First-principles data

We ran GGA-PBEsol on C15 ZrFe2 (Fd-3m) and found that its ΔHf is -0.29 eV atom⁻¹. In the lab, it shows a formation enthalpy of -75 kJ/mol (298.15 K, value recommended from a review of earlier thermodynamic measurements).
When rhombohedral LaAlO3 (R-3c) is calculated with HSE, the ΔHf is -3.44 eV atom⁻¹. In the lab, it shows a formation enthalpy of -3588 kJ/mol for La2Al2O6 (298 K).
We ran SCAN on monoclinic copper difluoride and found that its ΔHf is -1.88 eV atom⁻¹. As measured, it has a formation enthalpy of -131.2 kcal/mol (298 K).
When A15 Nb3Ir is calculated with r2SCAN, corrected for spin-orbit coupling, the ΔHf is -0.50 eV atom⁻¹.
When Mn3Sn (P63/mmc) is calculated with AM05, the ΔHf is 0.10 eV atom⁻¹.
We ran DFT-LDA on ErAu (Pm-3m) and found that its ΔHf is -0.92 eV atom⁻¹.
We ran r2SCAN+D3 on GdAl2 (Fd-3m) and found that its ΔHf is -0.58 eV atom⁻¹.
We ran revTPSS on B33 HfPt and found that its ΔHf is -1.07 eV atom⁻¹. Experimentally, it has a formation enthalpy of -226 kJ/mol (experimental value quoted from Gachon et al.).
When antifluorite dirubidium sulfide is calculated with HSE, the ΔHf is -1.09 eV atom⁻¹. In experiments on it, the formation enthalpy is -362 kJ/mol (298 K, thermochemical tables).
When β-UO3 (P21) is calculated with rev-vdW-DF2, the ΔHf is -3.05 eV atom⁻¹. Experimentally, it has a formation enthalpy of -3.172 eV/atom (β, 298 K, solution calorimetry).
When tetraboron carbide (B4C) (Cm) is calculated with revPBE+D3, the ΔHf is -0.10 eV atom⁻¹. Experiment gives B4C (R-3m) a formation enthalpy of -71.58 kJ/mol, or -0.1484 eV/atom (298 K).
When orthorhombic dysprosium ferrite is calculated with B3LYP, the ΔHf is -2.86 eV atom⁻¹. In the lab, DyFeO3 (Pnma) shows a formation enthalpy of -1379 kJ/mol (compiled experimental thermochemistry).
When zincite (zinc monoxide) is calculated with rev-vdW-DF2, the ΔHf is -1.55 eV atom⁻¹. As measured, ZnO (P63mc) has a formation enthalpy of -348.3 kJ/mol (zincite, 298 K).
When SrMn2As2 (P-3m1) is calculated with DFT-LDA, the ΔHf is -0.40 eV atom⁻¹.
We ran revPBE+D3 on C15 HoRh2 and found that its ΔHf is -0.72 eV atom⁻¹.
When TiFe (Pm-3m) (structure relaxed at the r²SCAN level) is calculated with RPA (remark: from hcp Ti), the ΔHf is -0.36 eV atom⁻¹. Experimentally, it has a formation enthalpy of -45 kJ/mol, or -0.233 eV per atom (at 298 K, by solution calorimetry).
When galena (lead monosulfide) (Fm-3m) is calculated with GGA-PBE, the ΔHf is -0.54 eV atom⁻¹. In experiments on PbS (Fm-3m), the formation enthalpy is -100.42 kJ/mol, or -0.52039 eV/atom (298.15 K).
When Fe2P-type Pt2Ge is calculated with revPBE+D3, the ΔHf is -0.40 eV atom⁻¹.
When KPb2Cl5 (P21/c) is calculated with r2SCAN+rVV10, corrected for spin-orbit coupling (remark: it relaxed far from the starting structure), the ΔHf is -1.61 eV atom⁻¹.
We ran LAK on beta-ruthenium tetraphosphide (P-1) and found that its ΔHf is -0.48 eV atom⁻¹.
When L21 Fe2MnSi is calculated with rVV10, the ΔHf is -0.30 eV atom⁻¹.
We ran BEEF-vdW on magnesium dibromide (MgBr2) (P-3m1) and found that its ΔHf is -1.54 eV atom⁻¹. As measured, MgBr2 (P-3m1) has a formation enthalpy of -123.9 kcal/mol (298 K).
When CaZn2 (Imma) is calculated with r2SCAN0, the ΔHf is -0.27 eV atom⁻¹. Experimentally, CaZn2 (Imma) has a formation enthalpy of -22.5 kcal/mol (298 K).
We ran r2SCAN0 on cubic Laves phase yttrium dialuminide and found that its ΔHf is -0.61 eV atom⁻¹. As measured, YAl2 (Fd-3m) has a formation enthalpy of -160 kJ/mol, or -0.554 eV per atom (give or take 0.026, at 298 K, by high-temperature Calvet calorimetry).